Ba4Mg3Al5 [P63/mmc] was studied in r²SCAN+rVV10, where its atomic volume equals 28.7 Å³/atom.
Within r²SCAN, a neutral vacancy on the Sb sublattice in Pd3Ca2Sb4 [No. 139] (Sb-rich) is found to have a formation energy E_f of 0.77 eV.
anti-CdI2-type Ti2O [No. 164] was studied in r²SCAN, from the Fermi surface, where its mean plasma frequency equals 3.79 eV.
Sr8Ba23RbO32 [No. 123] was studied in r²SCAN0 (remark: the magnetic order is undecided), where its highest magnetic moment on any atom equals 0.48 μB and its saturation magnetization equals 0.01 T.
Al2MgCa4Si3O14 [No. 1] was studied in an estimate of Ce³⁺'s light (r²SCAN+U ΔSCF and a learned potential's force constants), where its Ce(III) luminescence Stokes shift (est.) equals 0.29 eV and its estimated bandwidth of each component of the Ce³⁺ emission doublet at 300 K equals 226 meV.
Within r²SCAN, Au2Pd4La [No. 139] is found to have an average formation energy E_f for a vacancy set of 0.84 eV.
Sr3Zr4Ge(AsO4)8 [Cm] was studied in r²SCANh, where its atomic volume equals 15.4 Å³/atom.
a (11-20)-oriented ZnCo4Ti3 surface [No. 166] was studied in RPBE, where its DFT-RPBE adsorption energy E_ad of molecularly adsorbed N2 equals -0.96 eV.